When Se8S [C2, monoclinic] is calculated with r2SCAN+rVV10, the atomic volume is 26.6 Å^3/atom.
When Mo10As7 [Pm, monoclinic] is calculated with r²SCAN, the atomic volume is 17.4 Å^3/atom.
When ZnSc4Hf(AsO4)6 [Cm] is calculated with r²SCAN, the atomic volume is 13.3 Å^3/atom.
When BaCaPt4 [F-43m, cubic] is calculated with GGA-PBEsol, the atomic volume is 19.4 Å^3/atom.
When Mg4CdTe5 [P3m1, trigonal] is calculated with r2SCAN+rVV10, the atomic volume is 33.7 Å^3/atom.
When K2SrO2 [Pbcn, orthorhombic] is calculated with r2SCAN+rVV10, the atomic volume is 21.3 Å^3/atom.
We ran HSE on germanium-III and found that its atomic volume is 20.8 Å^3/atom. In the lab, it shows a volume of 20.45 Å³/atom (diffraction).
When TlYW2O8 [I-4, tetragonal] is calculated with r²SCAN, the atomic volume is 14.3 Å^3/atom.
When sodium gallate (NaGaO2) [Fd-3m, cubic] is calculated with r2SCAN+rVV10, the atomic volume is 9.9 Å^3/atom. In the lab, NaGaO2 (Pna21) shows a volume of 13.12 Å³/atom (diffraction).
When Hf2SnO5 [C2/c, monoclinic] is calculated with HSE, the atomic volume is 13.5 Å^3/atom.
We ran GGA-PBEsol on LaNiIn [Pnma] and found that its atomic volume is 21.4 Å^3/atom.
When Sc2Hf3C2N3 [I4/mmm, tetragonal] is calculated with r²SCAN, the atomic volume is 11.9 Å^3/atom.